tetragonal Ag1 Cu1 Ge1 Te4 Zn1 in I-4 / DFT-LDA / calculated band gap: 0.00 eV
Y4Co4InGa in C2, no spin / r2SCAN meta-GGA / volume: 19.0 Å³ per atom
rhombohedral Cd1 Pd6 in R-3 / MACE-MPA-0 (machine-learned potential) (remark: without LO-TO splitting) / highest zone-center phonon frequency: 188 cm⁻¹
rhombohedral Mg2 S2 Te3 Zn3 in R3m, -3% uniaxial strain along [1-100] / r2SCAN meta-GGA / mean electron effective mass: 0.23 electron masses
triclinic C16H2Br2F10N4 in P-1, at 4 GPa / r2SCAN+D4 / hole mass (harmonic mean over directions): 2.063 m_e
VMo2S4Te2 in P3m1, on the lattice of WMo2S4Te2 / HSE06+D3(BJ) / calculated band gap: 0.00 eV
C16H10ZnN4O2 in P-1 / rVV10 / volume: 9.9 Å³ per atom
PtMoO4 in P2/c / DFT-LDA / density of states within about 0.4 eV of the Fermi level: 0.406 states/eV per atom
trigonal As1 Ga1 In3 N3 in P3m1 / SevenNet-l3i5 (machine-learned potential) / elastic constant C44: 14.00 GPa / Poisson's ratio (Hill average): 0.394 / longitudinal speed of sound in a polycrystal: 4.241 km/s / transverse speed of sound in a polycrystal: 1.774 km/s / elastic Debye temperature: 230.4 K
monoclinic Co2 Cu1 Pt1 Si6 Ti2 in Pm / MACE-MPA-0 (machine-learned potential) / lowest optical phonon at the zone centre (negative if imaginary): 56.21 cm⁻¹
tetragonal Al10 Cu2 Mo1 W3 in P4/mmm / HSE06 hybrid DFT / calculated band gap: 0.00 eV
rhombohedral Ag7 F31 Zr6 in R-3 / HSE06 hybrid DFT / volume: 12.8 Å³ per atom [measured: volume = 12.61 Å³/atom (diffraction)]
monoclinic Ag2 Hg1 S2 Te2 Zr1 in C2 / HSE06 hybrid DFT / calculated smallest direct gap: 1.220 eV
ScO2 in C2/m, +2.4% biaxial strain in the (001) plane / TASK / mean electron effective mass: 1.70 electron masses
AlSH in P1, on the lattice of GaSH / rev-vdW-DF2 / mean distance to the nearest neighbour: 1.804 Å / mean distance from the Al site to its 4 nearest neighbours: 2.394 Å
trigonal Al4 Ga2 N5 P1 in P3m1 / GGA-PBEsol / density of states within about 0.4 eV of the Fermi level: 0.075 states/eV per atom